DFT results

cubic PuCo2 (Fd-3m, no. 227) by DFT-PBEsol (remark: doubtful) -> volume 13.8 Å³/atom; vs observed: volume = 14.55 Å³/atom (diffraction)
tetragonal LuScNb2Si2 (P4mm, no. 99) by DFT-PBEsol -> volume 18.6 Å³/atom
VTa3C3Si (R3m) by DFT-PBEsol -> energy of formation -0.52 eV/atom
trigonal MgGeZnSe3 (P3m1, no. 156) by WC -> volume 20.2 Å³/atom
rhombohedral Cu3AuSn6 (R-3m, no. 166), in the Pd3AuSn6 lattice by DFT-r2SCAN -> density of states within about 0.2 eV of the Fermi level 0.417 states/eV per atom
Mg3HgS4 (P-43m) by DFT-PBEsol -> Poisson's ratio (Hill average) 0.366, longitudinal speed of sound in a polycrystal 4.762 km/s, transverse speed of sound in a polycrystal 2.192 km/s, elastic Debye temperature 257.6 K
monoclinic TiMo2NiSi4 (Pm, no. 6) by DFT-PBEsol -> density of states within about 0.2 eV of the Fermi level 0.664 states/eV per atom
rhombohedral ZnS2C2O6F6 (R-3, no. 148) by r2SCAN+D3(BJ) -> lattice constant a 4.875 Å, lattice constant c 30.68 Å, density 2.868 g/cm³, mean distance to the nearest neighbour 1.434 Å; vs observed: a = 4.979, c = 31.317 Å (synchrotron X-ray powder diffraction)
Mg7S5Se2 (R-3m) by PET-OMat-S (machine-learned potential) (remark: without LO-TO splitting) -> top optical phonon 363 cm-1
rhombohedral Cd2HgZn2Se5 (R3m, no. 160) by SevenNet-l3i5 (machine-learned potential) -> shear modulus (Hill average) 15.99 GPa, Young's modulus (Hill average) 43.15 GPa, elastic constant C11 71.53 GPa, elastic constant C12 35.95 GPa, elastic constant C13 33.02 GPa, elastic constant C33 84.14 GPa
monoclinic La4Zn4InGa3 (Pm, no. 6) by DFT-PBEsol -> energy of formation -0.53 eV/atom
Sr3PtIn3Sn2 (P-62m), +1% uniaxial strain along [0001] by DFT-HSE06 -> computed band gap 0.00 eV
tetragonal Y3Ta2N5O2 (I4/mmm, no. 139) by DFT-r2SCAN -> computed smallest direct gap 0.819 eV
CN6O (Pnma), +2.25% biaxial strain in the (001) plane, other dimensions held by HSE06+D3(BJ) -> computed band gap 4.94 eV
trigonal Sn2As2Se5 (P-3m1, no. 164), strained +1.5% in shear between [1-100] and [0001] by rev-vdW-DF2 -> energy relative to the unstrained cell 0.628 meV/atom, shear stress 0.520 GPa
trigonal Sr2SeI2 (P-3m1, no. 164) by DD-r2SCANH -> computed band gap 4.69 eV